Calculated properties

DFT (PBE) predicts that B4PN3 (P-43m) has an E_f of -0.5 eV atom⁻¹.

PET-OMAD-S (machine-learned potential) predicts that wurtzite BeO (at a pressure of 12 GPa) has a volume per atom of 7 A^3/atom. Measurements on BeO (P63mc) at ambient pressure find a volume of 6.90 Å³/atom (diffraction).

PET-OMAD-S (machine-learned potential) predicts that AgCd (Pm-3m) (-2.4% uniaxial strain along [111]) has an energy difference ΔE with respect to the unstrained lattice of 4.910 meV/atom and a uniaxial stress (+ tensile, − compressive) of -3.810 GPa.

DFT (r2SCAN) gives Ta3MoC2 (P3m1) a stiffness matrix element C33 of 515.1 GPa, a stiffness matrix element C44 of 124.7 GPa, a directionally averaged bare plasma frequency of 4.289 eV, an intraband plasma energy for polarisation parallel to the basal plane of 4.110 eV, an unscreened plasma frequency along c of 4.626 eV and a direction-averaged ρλ of 17.64 10⁻¹⁶ Ω m².

DFT (PBEsol) gives B6O (R-3m) a theoretical direct gap Eg,dir of 1.820 eV.

DFT (r2SCAN) predicts that cubic Na3SbSe4 (biaxially strained by +1.5% in the (001) plane) (remark: doubtful) has a lattice strain perpendicular to the (001) planes of -1.378 %.

DFT-LDA predicts that matlockite-type SrFI has a volume per atom of 24 A^3/atom.

GFN1-xTB (tight binding) gives wurtzite BP (P63mc) (-1% biaxial strain in the (0001) plane) a softest optical mode frequency at q = 0 (negative if unstable) of 192.1 cm⁻¹.

HSE06@PBE gives CaC2 (I4/mmm) (at a pressure of 10 GPa) a theoretical electronic band gap of 1.8 eV.

Tersoff (force field) gives ordered Ge0.25Si0.75 (Fmm2) (+2% [100] uniaxial strain) an energy difference ΔE with respect to the unstrained lattice of 4.541 meV/atom and a uniaxial stress (+ tensile, − compressive) of 3.314 GPa.

DFT (PBEsol) predicts that ordered Sc0.25In0.75N (P3m1) has a softest optical mode frequency at q = 0 (negative if unstable) of 65.38 cm⁻¹, a lattice thermal conductivity (κxx + κyy + κzz)/3 at 300 K of 55.62 W/m·K, a lattice thermal conductivity perpendicular to the c axis at 300 K of 66.65 W/m·K, a c-axis lattice thermal conductivity at 300 K of 33.54 W/m·K and a mean κ_lat of the monoisotopic crystal at T = 300 K of 55.93 W/m·K.

DFT (r2SCAN) predicts that NbTiMo2 (Fm-3m) has an E_f of -0.1 eV atom⁻¹.